Computed values

| Formula | Space group | System | Functional | Volume [Å³/atom] | lab value |
|---|---|---|---|---|---|
| InGa2As3 | I-4m2 | - | PET-OMat-S (machine-learned potential) | 26 | - |
| Ag3CuI4 | P-43m | +0.8% biaxial strain in the (110) plane | PBE | 34 | - |
| hexagonal Zr4AlN3 | P63/mmc | - | PBEsol | 14 | - |
| rhombohedral TlFeO3 | R-3c | spins ferromagnetic | PBE | 11 | TlFeO3 (Pnma): volume = 11.28 Å³/atom (diffraction) |
| hexagonal TaV4WC6 | P-6 | +1.6% biaxial strain in the (0001) plane | PET-OMat-S (machine-learned potential) | 10 | - |
| NbMo3S7Se | P3m1 | at 8 GPa | GFN1-xTB (tight binding) | 16 | - |
| monoclinic Ti2WSi2Ge4 | C2 | +0.8% uniaxial strain along [010] | r2SCAN | 15 | - |
| orthorhombic GeSiO4 | Cmmm | +1.5% biaxial strain in the (001) plane | rigid-ion Morse (force field) | 9 | - |
| BiTeBr | Pnma | - | rVV10 | 34 | - |
| monoclinic Sn2Ge2SeTe3 | Cm | -0.8% uniaxial strain along [001] | PET-OMat-S (machine-learned potential) | 30 | - |
| InGaSb2 | P3m1 | - | PBEsol | 31 | - |
| ScInB2O6 | R-3 | - | PET-MAD-S 1.6 (machine-learned potential) | 10 | - |
| cubic In3GaP4 | P-43m | - | PBE | 25 | - |
| GaAs | P63/mmc | - | GFN1-xTB (tight binding) | 20 | GaAs (F-43m): volume = 22.59 Å³/atom (diffraction) |
| trigonal GaAl2N3 | P3m1 | - | CHGNet 0.3.0 (machine-learned potential) | 11 | - |
| W3Mo2Si10 | C2/m | -0.5% uniaxial strain along [001] | PBEsol | 13 | - |